Simulation summary

formula & symmetry & system & method & average volume per atom [A^3/atom] & experiment \\
\hline
tetragonal Sb$_{2}$Se & P4/nmm & - & rev-vdW-DF2 & 29 & - \\
orthorhombic SiC & Imm2 & at p = 5 GPa & MEAM (force field) & 10 & SiC (R3m) at ambient pressure: volume = 10.35 Å³/atom (diffraction) \\
rhombohedral Pb$_{4}$MgSe$_{5}$ & R$\bar{3}$m & - & DFT-PBEsol & 27 & - \\
TaV2SiC4 & P3m1 & - & DFT-r2SCAN & 12 & - \\